First-principles data

SrBe3P3 [P42mc]
functional: r2SCAN
enthalpy of formation: -0.63 eV per atom

KTl₂ScCl₆ [Fm3̄m]
functional: r2SCAN
enthalpy of formation: -1.88 eV per atom

SnTaO3F [Pna21]
functional: r2SCAN
volume per atom: 14.3 Å^3/atom

Rh₂Th₃B₂N₃ [I4/mmm]
functional: r2SCAN
net magnetic moment μ: 0.00 μB per atom

TlPb₂S₂Br [C2/m]
functional: r2SCAN
clamped-ion dielectric permittivity ε(∞): 8.43

As₈O₁₁ [P1]
functional: G0W0@r²SCAN
calculated G0W0 band gap used for the scissor correction of the spectrum: 4.52 eV
calculated G₀W₀ quasiparticle band gap: 4.52 eV

ThTeS [Pnma]
functional: r²SCAN+rVV10
net magnetic moment μ: 0.00 μB per atom

NaAgSe [Pnma]
functional: r²SCAN+rVV10
maximum eigenvalue of the hole effective-mass tensor: 3.76 m_e
vertical energy spacing from the valence band edge to the next band below: 0.16 eV
minimum energy separation to the next conduction band for states near the CBM: 1.45 eV
minimum splitting between the top two valence bands near the VBM: 0.07 eV
larger of the average electron and hole effective masses: 0.53 m_e

YRh₆Ge₄ [P6̄m2]
functional: r2SCAN
volume per atom: 15.4 Å^3/atom

CuSi2P3 [Cc]
functional: HSE06
calculated direct band gap: 0.99 eV
density: 3.28 g/cm3
decomposition energy (negative if stable): -81 meV per atom

Mg(ClO2)2 [Ccce]
functional: r²SCAN+rVV10
calculated direct band gap: 2.55 eV

MgIn₂Se₄ [I4̄]
functional: r2SCAN
clamped-ion dielectric permittivity ε(∞): 5.85
wavenumber of the lowest optical phonon at the Γ point: 67 cm^-1
maximum phonon frequency ω_max at Γ (with NAC): 303 cm^-1

CaBe₂Cl₆ [C2/c]
functional: HSE06
calculated direct band gap: 7.10 eV

2H-CdI₂ [P3̄m1]
functional: r²SCAN+rVV10
electron effective mass m*: 0.53 m_e

PbHfF6 [R-3]
functional: r2SCAN
remark: without LO-TO splitting
highest optical phonon frequency at Γ: 620 cm^-1

Li₂WO₄ [I4̄2m]
functional: r2SCAN
volume per atom: 13.3 Å^3/atom
experimental value: Li2WO4 (C2/c): volume 10.36 Å³/atom (diffraction)

Pr2CoScO6 [P21/c]
functional: r²SCAN, of the electrons alone, at long wavelengths
index of refraction (n): 2.341
birefringence Δn: 0.026

Li₆SnSi₂O₉ [Cmc2₁]
functional: r2SCAN
volume per atom: 10.4 Å^3/atom

KCaIBr₂ [Cmcm]
functional: r²SCAN+rVV10
volume per atom: 34.0 Å^3/atom

LiPd₂Cu [R3̄m]
functional: r2SCAN
net magnetic moment μ: 0.00 μB per atom

Tl₂CuI₃ [Cmcm], treated as non-magnetic
functional: r²SCAN+rVV10
density: 6.54 g/cm3
cohesion energy: 2.71 eV per atom

LaCuSb2 [Cmcm]
functional: r²SCAN+rVV10
volume per atom: 24.7 Å^3/atom

KNa₂BO₃ [Pmmn]
functional: r2SCAN
electron DOS mass: 0.52 m_e
electron effective mass in the lightest direction: 0.45 m_e
heaviest principal electron mass: 0.59 m_e
splitting between the lowest and next conduction bands at the conduction band minimum: 2.81 eV
density of states effective mass of holes mdh: 3.15 m_e
hole effective mass in the lightest direction: 1.85 m_e

K3NaV2O7 [C2/m]
functional: r²SCAN, of the electrons alone, at long wavelengths
birefringence Δn: 0.038
index of refraction (n): 1.691